DFT results

crystal & symmetry & case & method & remark & ionisation energy [eV] & experiment \\
\hline
(010)-oriented C$_{12}$H$_8$N$_2$O$_6$U surface & #9 & terminated by half a layer of O, with H (out of C$_2$OH), half a layer of C, H, C$_2$O (out of C$_2$OH), half a layer of O and C beneath, from the bulk band edges & DFT-HSE06 & - & 8.14 & - \\
(010)-oriented double perovskite NdO$_6$SbSr$_2$ surface & - & O-terminated, with O and SrO beneath, from the bulk band edges & DFT-HSE06 & 4f levels left out & 6.98 & - \\
Hf7TiO16 & P-1 & (001) surface, ending in 2 O over HfTi, from the bulk band edges & DFT-r2SCAN & - & 6.97 & - \\
barium palladium sulfide (BaPdS$_2$) & #63 & (110) slab, Ba-terminated, with S beneath, from the bulk band edges & r2SCAN+rVV10 & - & 3.46 & - \\
VO(S2O7)(SO4) & P-1 & (001) surface, ending in O over 2 O, from the bulk band edges & r2SCAN+rVV10 & The electron affinity lies outside the usual range, so it may be wrong & 9.27 & - \\
(210)-oriented thorium pyrophosphate surface & #205 & terminated by half a layer of ThO, with O beneath, from the bulk band edges & DFT-r2SCAN & - & 7.79 & - \\
(0001)-oriented zirconium disulfide surface & #166 & S-terminated, with Zr, S and S beneath, from the bulk band edges & DFT-HSE06 & - & 6.89 & ZrS2 (P-3m1): ionisation energy = 6.9 eV (single crystal, (001) face, photoemission threshold) \\
(20$\bar{1}$)-oriented B-type scandia surface & #12 & O-terminated, with O and 2 Sc beneath, from the bulk band edges & DFT-HSE06 & - & 7.97 & - \\
(110)-oriented Fe$_2$SSe$_3$ surface & #6 & SeS-terminated, with 2 Fe beneath, from the bulk band edges & DFT-r2SCAN & - & 5.00 & - \\
(100)-oriented NiO$_8$P$_2$Sr$_2$ surface & #14 & O-terminated, with Sr beneath, from the bulk band edges & DFT-HSE06 & - & 6.41 & - \\
AgMg2GaTe4 & I-42m & (110) surface, ending in AgGaTe2 over Te, from the bulk band edges & DFT-HSE06 & - & 5.93 & - \\
(10$\bar{1}$0)-oriented corundum-type Mg$_4$O$_9$Ta$_2$ surface & - & Mg$_2$O$_2$-terminated, with O beneath, from the bulk band edges & DFT-HSE06 & - & 7.15 & - \\